DFT results

Within vdW-DF3-opt2, ErBrCl2 (C2) is found to have a ΔEf of -2.25 eV atom⁻¹.

NaCaZr2F11 (C2/m) was studied in DFT (r2SCAN), where its ΔEf equals -3.97 eV atom⁻¹.

BaAl2O7B2 (C2) was studied in DFT (r2SCAN), where its ΔEf equals -3.02 eV atom⁻¹.

CaZnC2O6 (R32) was studied in DFT (r2SCAN), where its ΔEf equals -1.96 eV atom⁻¹.

Within DFT-PBE, the barium tantalum oxide BaTa2O6 (P6_3/mcm) is found to have a ΔEf of -3.02 eV atom⁻¹.

the lanthanum vanadium oxide LaVO4 (P6_222) was studied in DFT-PBE, where its ΔEf equals -3.00 eV atom⁻¹.

Sb2Te2S (R-3m) was studied in r2SCAN+D4, where its ΔEf equals -0.19 eV atom⁻¹.

In experiments on Ag2CO3 (P21/m), the formation enthalpy is -505.8 kJ/mol (298 K). Within DFT (r2SCAN), Ag2CO3 (Pm) is found to have a ΔEf of -0.79 eV atom⁻¹.

Within r2SCAN+rVV10, Ta3Ni5Ga6 intermetallic (P3m1) (nonmagnetic calculation) is found to have a ΔEf of -0.36 eV atom⁻¹.

the lanthanum platinum arsenide LaPtAs (P-6m2) was studied in r2SCAN+rVV10, where its ΔEf equals -1.46 eV atom⁻¹.

CoAlO3 (R32) was studied in DFT (r2SCAN), where its ΔEf equals -2.29 eV atom⁻¹.

the uranium platinum gallium silicide UPt2GaSi (P4/nmm) was studied in DFT (r2SCAN), where its ΔEf equals -0.90 eV atom⁻¹.

SrLaMn2O5 (P4/mmm) was studied in r2SCAN+U, where its ΔEf equals -2.79 eV atom⁻¹.

Within r2SCAN+D4, the lutetium iridium telluride LuIr3Te6 (R-3) is found to have a ΔEf of -0.56 eV atom⁻¹.

Sr2RuVO6 (Fm-3m) was studied in DFT (r2SCAN), where its ΔEf equals -2.57 eV atom⁻¹.

La2O2Se (C2/m) was studied in r2SCAN+D4, where its ΔEf equals -3.41 eV atom⁻¹.

Within r2SCAN+U, the nickel manganese chloride Ni4MnCl10 (C2/m) is found to have a ΔEf of -1.16 eV atom⁻¹.

Within r2SCAN+U+rVV10, the vanadium technetium bromide VTcBr6 (P4_2/m) is found to have a ΔEf of -0.81 eV atom⁻¹.

CrOsO4 (P2/c) was studied in DFT (r2SCAN), where its ΔEf equals -1.66 eV atom⁻¹.

Measurements on SnMnNi2 (Fm-3m) find a formation enthalpy of -118.8 kJ/mol (298 K, direct reaction calorimetry). Heusler SnMnNi2 was studied in r2SCAN+rVV10, where its ΔEf equals -0.27 eV atom⁻¹.

Co3O5Cl (P31m) was studied in r2SCAN+rVV10, where its ΔEf equals -1.02 eV atom⁻¹.

the lanthanum cobalt germanide La2Co3Ge5 (Ibam) was studied in DFT-PBE, where its ΔEf equals -0.58 eV atom⁻¹.

Within DFT-PBE, chalcopyrite BeSiN2 is found to have a ΔEf of -1.19 eV atom⁻¹.

Within r2SCAN+rVV10, Hf2NS2 (R-3m) is found to have a ΔEf of -1.79 eV atom⁻¹.

Within r2SCAN+U+rVV10, CrV2Cl6 (Pc) is found to have a ΔEf of -1.47 eV atom⁻¹.

HfPtBiKO6 (R3) was studied in r2SCAN+rVV10, where its ΔEf equals -1.97 eV atom⁻¹.

the potassium indium zirconium oxide KInZr2O6 (R-3) was studied in r2SCAN+rVV10, where its ΔEf equals -2.88 eV atom⁻¹.

Within r2SCAN+U, CoFeSiO4 (Cmc21) is found to have a ΔEf of -2.09 eV atom⁻¹.

the lanthanum gallium oxide LaGaO3 (Imma) was studied in r2SCAN+rVV10, where its ΔEf equals -3.04 eV atom⁻¹.

Within r2SCAN+U, Fe2AlMoO6 (P1) is found to have a ΔEf of -2.13 eV atom⁻¹.

When MoO3 (molybdite, Pnma) is measured, the formation enthalpy is -745.2 kJ/mol, or -1.931 eV/atom (298 K). Within r2SCAN+U, the molybdenum oxide MoO3 (P4bm) (nonmagnetic calculation) is found to have a ΔEf of -1.86 eV atom⁻¹.

Within r2SCAN+D4, C5H2NCl5 (P1) is found to have a ΔEf of -0.09 eV atom⁻¹.